| Crystal | Space group | Case | Method | Remark | E_form [eV atom⁻¹] | observed |
|---|---|---|---|---|---|---|
| W2GeSi3 | C2/m | - | RPBE | doubtful: it includes the strain energy of another functional's geometry | -0.2 | - |
| Re2SSe3 | P-3m1 | - | PBE | doubtful: it includes the strain energy of another functional's geometry | -0.1 | - |
| W2S3Se | P-6m2 | 20% unlike-species pairs, P-6m2 ordering | r2SCAN+D3(BJ) | - | -0.9 | - |
| LiYS2 | R-3m | - | PBEsol | - | -1.9 | - |
| WHfS2Se2 | P3m1 | - | PBE+D3(BJ) | - | -1.0 | - |
| Pb2CGe | R3m | - | RPBE+D3 | - | 1.0 | - |
| CaGa2 | I41/amd | - | PBE | doubtful: it includes the strain energy of another functional's geometry | -0.4 | CaGa2 (P63/mmc): formation enthalpy -116 kJ/mol (give or take 0.05, at 298 K, by liquid-gallium solution calorimetry) |
| Na2Mn3VO8 | R-3m | - | PBEsol | - | -1.9 | - |
| GeSiO4 | P63mc | - | PBE | doubtful: it includes the strain energy of another functional's geometry | -2.0 | - |
| Mn6GaCuN2 | Fm-3m | - | PET-OMat-S (machine-learned potential) | - | -0.3 | - |
| Ni2AuGe | Fm-3m | - | MACE-MPA-0 (machine-learned potential) | - | 0.0 | - |
| SnGeO4 | Pmn21 | - | PBEsol | doubtful: it includes the strain energy of another functional's geometry | -1.7 | - |